Calculated properties

crystal	space group	system	method	remark	result	measured
Al5CuNi3Rh	P4mm, No. 99	-	DFT-LDA	-	DOS near EF (about ±0.2 eV) 0.357 states/eV per atom	-
InSc4YN6	Cm, No. 8	-4.5% uniaxial strain along [010], other dimensions held	PET-OMAD-S+D3(BJ) (machine-learned potential)	-	strain energy Es 32.91 meV atom⁻¹; uniaxial stress (tension positive) -21.95 GPa	-
Cu2La	P6/mmm, No. 191	-0.5% biaxial strain in the (11-20) plane	GGA-PBEsol	-	theoretical energy gap 0.00 eV	-
SiO2	I4/mmm, No. 139	+1.5% biaxial strain in the (001) plane	non-SCC DFTB (tight binding)	-	average volume per atom 16.9 Å³ per atom	unstrained SiO2 (P3221): volume = 13.03 Å³/atom (diffraction)
cubic SnSrO3	-	-	GGA-PBEsol	doubtful	min. optical phonon freq. at Γ (imag. as negative) 48.37 cm^-1	-
Bi2O2Se	I4/mmm, No. 139	+1.5% uniaxial strain along [001]	HSEsol	-	theoretical energy gap 1.03 eV	-
Ga2In3Sb5	R3m, No. 160	-1.5% biaxial strain in the (0001) plane	GGA-PBEsol	doubtful	DOS near EF (about ±0.2 eV) 0.029 states/eV per atom	-
Co3RuSi4	R3, No. 146	+1.5% biaxial strain in the (0001) plane, other dimensions held	GGA-PBE	doubtful	strain energy Es 7.346 meV atom⁻¹	-
Ru2Co3Ni3	P4mm	-	GGA-PBE	-	DOS near EF (about ±0.2 eV) 1.538 states/eV per atom; spin polarization near EF -6.29 %; largest atomic spin magnetic moment 1.191 μ_B	-
Ga2BP3	Imm2, No. 44	+3% biaxial strain in the (001) plane, other dimensions held	GGA-PBEsol	-	average nearest-neighbor distance 2.141 Å; shortest Ga–neighbor distance in the first coordination shell 2.352 Å; largest Ga–ligand distance in the first coordination shell 2.400 Å	-
HfSrO3	Cmcm, No. 63	-	MS2	doubtful: it includes the strain energy of another functional's geometry	formation energy per atom -3.56 eV per atom	HfSrO3 (monoclinic): formation enthalpy = -1827 kJ/mol
CdI2-type CoBr2	-	-	rev-vdW-DF2	-	average volume per atom 23.6 Å³ per atom	-